DFT results

Task: estimate the r²SCAN result for CoCuSm2O6 (space group No. 148) (remark: 4f moments left out).
Answer: net moment 0.20 μB/atom

Task: estimate the r²SCAN result for DySBr (space group No. 59).
Answer: electronic permittivity 4.28

Task: estimate the r²SCAN result for CeSi2 (space group I41/amd) (remark: the magnetic order is undecided).
Answer: net moment 0.30 μB/atom

Q: What does r2SCAN, of the electrons alone give for ZnSeS2 (space group No. 40)?
A: The refractive index is 2.612 and the birefringence is 0.473.

As measured, TiGeTe6 (monoclinic) has a density of 6.39 g/cm³ (single crystal, 113 K, X-ray density).
Q: What does r2SCAN+rVV10 give for TiGeTe6 (space group C2/m)?
A: The density is 6.08 g/cm³, the energy above competing phases is 63 meV/atom, the cohesive energy is 3.28 eV/atom and the states at Fermi level is 0.28 per eV per atom.

Q: What does r²SCAN give for ZnCaP2 (space group No. 166)?
A: The net moment is 0.00 μB/atom.

Q: What does r2SCAN+rVV10 give for ZnSiAsP (space group No. 24)?
A: The net moment is 0.00 μB/atom.

Q: What does r²SCAN give for InMg2 (space group No. 189)?
A: The energy of formation is -0.13 eV/atom.

Q: What does r²SCAN give for Al2Co2MoGe3 (space group No. 2)?
A: The root-mean-square Fermi velocity is 2.41 10⁵ m/s.

Task: estimate the GGA-PBEsol result for ThTe (space group No. 187).
Answer: phonon-limited resistivity at 300 K along the best direction 29.79 μΩ cm, ratio of the highest to the lowest resistivity by direction 3.60, phonon-limited resistivity at 77 K by Ziman's formula 8.58 μΩ cm, rise of the phonon-limited resistivity with temperature at 300 K 0.34 % per K, Drude lifetime of the electrons at 300 K 19.0 fs and plasma energy in PBEsol 2.56 eV

Q: What does r2SCAN+rVV10 give for Cr2PbRb2O8 (space group No. 166)?
A: The volume is 15.7 Å³/atom.

Q: What does HSE give for KLi2YF6 (space group Fm-3m)?
A: The energy of formation is -3.28 eV/atom.

Task: estimate the HSE result for WB2Se3S (space group P3m1).
Answer: computed band gap 2.08 eV

Task: estimate the r²SCAN result for CsRu2P2 (space group I4/mmm).
Answer: plasma energy in r2SCAN 3.15 eV, resistivity at 300 K of a square wire 8 nm wide in r2SCAN 29.0 μΩ cm, phonon-limited resistivity at 77 K by Ziman's formula in r2SCAN 2.44 μΩ cm, rise of the phonon-limited resistivity with temperature at 300 K in r2SCAN 0.40 % per K, Drude lifetime of the electrons at 300 K 21.8 fs and ratio of the highest to the lowest resistivity by direction in r2SCAN 12.91

Task: estimate the r²SCAN result for MgLaNaH6 (space group No. 156).
Answer: volume 10.8 Å³/atom

Q: What does r2SCAN+rVV10 give for LuSCl (space group No. 59)?
A: The bulk modulus is 32 GPa.

Q: What does r²SCAN give for W4VTi (space group No. 123)?
A: The energy of formation is -0.05 eV/atom.

Q: What does linear response in PBEsol give for Ta2ReB2 (space group P4/mbm)?
A: The electron-phonon coupling λ is 0.43.

Q: What does r2SCAN+rVV10 give for Ti2ZrS6 (space group No. 11) (remark: without LO-TO splitting)?
A: The top optical phonon is 375 cm-1.

In the lab, NiSi (Pnma) shows a volume of 12.10 Å³/atom (diffraction).
Task: estimate the r²SCAN result for NiSi (space group Pmmn).
Answer: volume 11.3 Å³/atom

Q: What does r²SCAN give for IrK2H6 (space group No. 225)?
A: The computed least direct gap is 0.82 eV.

Q: What does HSE give for Zn8BaS9 (space group No. 115)?
A: The computed least direct gap is 2.59 eV.

Task: estimate the r2SCAN+rVV10 result for PtLi2H4 (space group No. 139).
Answer: density 5.46 g/cm³ and cohesive energy 3.14 eV/atom

Q: What does r²SCAN give for La3ONS2 (space group No. 12)?
A: The volume is 23.1 Å³/atom.

Task: estimate the a constant relaxation time in r2SCAN with spin-orbit coupling result for γ-PdCl2 (space group No. 14) (temperature: 600, doping: 21).
Answer: Seebeck coefficient with 10²¹ electrons per cm³ at 600 K from the bands alone -85 μV/K and Seebeck coefficient with 10²¹ holes per cm³ at 600 K from the bands alone 154 μV/K

Q: What does HSE give for TlSiH2Cl (space group No. 11)?
A: The computed least direct gap is 3.39 eV.

When Th3N4 (R-3m) is measured, the band gap is 1.7 eV.
Q: What does HSE give for Th3N4 (space group No. 166)?
A: The computed band gap is 2.39 eV.

Q: What does r2SCAN+rVV10 give for TiAgI5 (space group No. 82)?
A: The energy of formation is -0.60 eV/atom.

Q: What does r²SCAN give for Mg2Pd2Sn (space group R-3m)?
A: The width of the hyperbolic range of photon energy is 0.00 eV, the chroma C* is 3, the lightness L* is 71, the redness a* is 3, the yellowness b* is -1 and the least plasma energy over polarisations is 5.68 eV.

In experiments on CsTe2O6 (R-3m), the band gap is 1.36 eV (powder, diffuse reflectance).
Q: What does r²SCAN give for CsTe2O6 (space group No. 166)?
A: The computed band gap is 0.96 eV.

Q: What does HSE give for NaMgSb (space group Pnma)?
A: The computed least direct gap is 1.85 eV, the density is 3.56 g/cm³ and the energy above competing phases is -114 meV/atom.

Q: What does r²SCAN give for MoS4 (space group No. 148)?
A: The density is 3.06 g/cm³, the energy above competing phases is 396 meV/atom, the cohesive energy is 3.68 eV/atom and the states at Fermi level is 0.20 per eV per atom.